## hexagonal Mn3Ge in P63/mmc, #194
r2SCAN meta-GGA results
maximum on-site magnetic moment: 3.67 μ_B
magnetic polarization J: 0.56 T
magnitude of the spin polarization at the Fermi level: 27 %
energy of the lowest non-ferromagnetic order relative to the ferromagnetic state: -88 meV per magnetic atom
measured: ordered moment = 2.4 μB (D0_19, for Mn, 77 K, composition Mn3.4Ge); Mn3Ge (D0_22, I4/mmm): saturation magnetisation = 0.09 T (298 K)

## Sr2CuFeO3S in P4/nmm, #129
r2SCAN meta-GGA results
maximum on-site magnetic moment: 3.61 μ_B
magnetic polarization J: 0.00 T
energy of the lowest non-ferromagnetic order relative to the ferromagnetic state: -260 meV per magnetic atom
measured: ordered moment = 3.42 μB (for Fe, 1.5 K, neutron powder diffraction)

## spinel ZnFe2O4 in Fd-3m
r2SCAN meta-GGA results
maximum on-site magnetic moment: 3.90 μ_B
magnetic polarization J: 0.00 T
energy of the lowest non-ferromagnetic order relative to the ferromagnetic state: -35 meV per magnetic atom
measured: ordered moment = 4 μB (spinel, for Fe, extrapolated to 0 K); ZnFe2O4 (spinel, Fd-3m): saturation magnetisation = 0.319 T (film, nanostructure, sputtered, annealed 200 C in air, nanocrystalline, cation-disordered, field in plane)

## TaV3Ga2C2 in P3m1, #156
r2SCAN meta-GGA results
remark: the magnetic order is undecided
maximum on-site magnetic moment: 0.20 μ_B
magnetic polarization J: 0.03 T
magnitude of the spin polarization at the Fermi level: 1 %
energy of the lowest non-ferromagnetic order relative to the ferromagnetic state: 1 meV per magnetic atom